Ag5CuGaSn (space group Pmm2, No. 25), +1.5% uniaxial strain along [100]; GGA-PBE; cell volume per atom: 17.8 Å3/atom
LiMgPtSn (space group F-43m, No. 216); r²SCAN; cell volume per atom: 16.8 Å3/atom; vs expt.: volume = 16.36 Å³/atom (diffraction)